1. rock-salt InN: r2SCAN volume 12.7 A^3/atom [experimental value: InN (P63mc): volume = 15.39 Å³/atom (diffraction)]
2. Fe3 Ge1 Mo3 Sn1 (Pm, monoclinic): PBE average DOS within approximately ±0.2 eV of the Fermi level 0.654 states/eV per atom, degree of spin polarisation around E_F -8.48 %, highest spin moment of any atom 2.239 μ_B
3. Bi2 Se1 Te2, freestanding sheet: AM05 calculated band gap 0.98 eV
4. HfZrTi2N2 (P21), -3.6% biaxial strain in the (010) plane, other dimensions held: LDA average DOS within approximately ±0.4 eV of the Fermi level 0.510 states/eV per atom
5. Al1 Ga2 Sb3 (P63mc, hexagonal): r2SCANh calculated band gap 0.84 eV
6. Nb2 O8 Ta1 Ti1 (Pm, monoclinic), -1.6% biaxial strain in the (010) plane: SevenNet-l3i5 (machine-learned potential) volume 11.7 A^3/atom
7. Ge1 Ni3 Si3 Ta1 (Pm, monoclinic), +1.5% biaxial strain in the (001) plane: PBEsol first-shell Ge bond distance (max.) 2.945 Å, strain along the (001) plane normal -1.531 %
8. Ge1 N8 Si2 Sn3 (Pm, monoclinic), +1.5% uniaxial strain along [010]: PET-OMat-S (machine-learned potential) volume 14.0 A^3/atom